DFT results

[DFT (PBEsol)] Ga2Se3 [P6122], at 6 GPa: volume = 21.6 A^3/atom; vs observed: Ga2Se3 (Cc) at ambient pressure: volume 24.56 Å³/atom (diffraction)
[DFT (PBE)] ScAgO₃ [#185], at a pressure of 4 GPa: volume = 12.3 A^3/atom
[DFT (PBEsol)] MgPbO3 [R3c], at 5 GPa: volume = 11.7 A^3/atom
[PET-OMat-S (machine-learned potential)] TiGeSi [P2]: volume = 15.2 A^3/atom
[vdW-DF-cx+U] SrHfO₃ [#160] (remark: doubtful): volume = 13.8 A^3/atom
[DFT (r2SCAN)] VMoN₂ [#164], ε_biax = +3% in the (0001) plane: volume = 9.7 A^3/atom
[PET-MAD-S 1.6 (machine-learned potential)] Ti2CN [R-3m], -0.8% uniaxial strain along [0001]: volume = 9.9 A^3/atom
[DFT (PBEsol)] LiMnVF₆ [#102], ε_biax = -1.5% in the (110) plane: volume = 11.2 A^3/atom; vs observed: unstrained LiMnVF6 (P42nm): volume 11.72 Å³/atom (293 K, diffraction)
[DFT (r2SCAN)] SiGe₅ [#119], at a pressure of 4.5 GPa: volume = 21.3 A^3/atom
[MACE-MPA-0 (machine-learned potential)] ZnBi₂SiO₆ [#146]: volume = 12.0 A^3/atom
[DFT (PBEsol)] KLaHfTiO6 [F-43m], at 8 GPa: volume = 12.2 A^3/atom
[DFT (PBEsol)] Cs₂TeBrF₆ [#225]: volume = 24.6 A^3/atom
[DFT (PBEsol)] Mo2BC [I-4m2], +2% biaxial strain in the (001) plane: volume = 10.1 A^3/atom
[r²SCAN+rVV10] GaB₃As₄ [#44], at a pressure of 3 GPa: volume = 18.4 A^3/atom
[DFT (PBEsol)] SrCd₂Sb₂ [#164]: volume = 29.7 A^3/atom; vs observed: volume 30.04 Å³/atom (diffraction)
[PET-OMat-S+D3(BJ) (machine-learned potential)] chalcopyrite CdSiAs₂: volume = 23.8 A^3/atom
[DFT (r2SCAN)] fcc Co: volume = 10.8 A^3/atom; vs observed: volume 11.13 Å³/atom (diffraction)
[PET-MAD-S 1.6+D3(BJ) (machine-learned potential)] ScBiAl₂O₆ [#146], +1.6% uniaxial deformation along [1-100]: volume = 10.3 A^3/atom
[PET-OMat-S+D3(BJ) (machine-learned potential)] Al₈Se₅S₃ [#6], ε_biax = +2.4% in the (001) plane: volume = 24.2 A^3/atom
[MACE-MPA-0 (machine-learned potential)] Sn2PbSi [P21/m]: volume = 33.0 A^3/atom
[revPBE+D3(BJ)] w-AlN, ε_biax = +1% in the (10-10) plane: volume = 10.3 A^3/atom; vs observed: unstrained AlN (P63mc): volume 10.43 Å³/atom (diffraction)
[PET-MAD-S 1.6 (machine-learned potential)] BaCaHfZrO6 [Pmmm], at 3 GPa: volume = 14.0 A^3/atom
[PET-OMAD-S+D3(BJ) (machine-learned potential)] Ga₃AlP₃As [#160], ε_biax = +1% in the (0001) plane: volume = 20.5 A^3/atom
[PET-MAD-S 1.6 (machine-learned potential)] NbMo₃C₂N₂ [#6], ε_biax = -2.4% in the (010) plane: volume = 10.3 A^3/atom